Simulation summary

* TeSe (P3221): PBE+D3(BJ) unit-cell parameter a 4.168 Å, cell length c 11.13 Å, density 6.148 g/cm³, mean nearest-neighbour (NN) spacing 2.679 Å, shortest bond length from Te to its first coordination sphere 2.679 Å, maximum distance from Te to its first-shell neighbors 2.679 Å
* Fe3Si (Fm-3m): r2SCAN meta-GGA (remark: doubtful) cell volume per atom 11.3 Å3/atom; vs experimental value: volume = 11.24 Å³/atom (diffraction)
* Co4NiAl5 (P4/m), -1.2% biaxial strain in the (001) plane: SevenNet-0 (machine-learned potential) E_strained − E_unstrained 1.883 meV atom⁻¹, half-trace of the in-plane stress tensor (compression negative) -2.107 GPa
* CdMg4O6Zn (Pm): r2SCAN meta-GGA shortest bond length from Mg to its first coordination sphere 2.069 Å, maximum distance from Mg to its first-shell neighbors 2.180 Å
* AgPdSi2 (Cmcm): optB88-vdW formation energy per atom 0.05 eV per atom
* ordered AlP0.8As0.2 (Imm2): WC (remark: doubtful) average electron effective mass 0.31 m0
* AlAsIn2Sb2 (Pm): DFT (PBE) unit-cell parameter a 7.780 Å, lattice constant b 4.477 Å, cell length c 11.01 Å, density 4.982 g/cm³, mean nearest-neighbour (NN) spacing 2.669 Å, ∠(a, c) of the conventional cell 90.08 degrees
* HfRe8Ti2Zr (P3m1): PET-OMat-S (machine-learned potential) formation energy per atom -0.31 eV per atom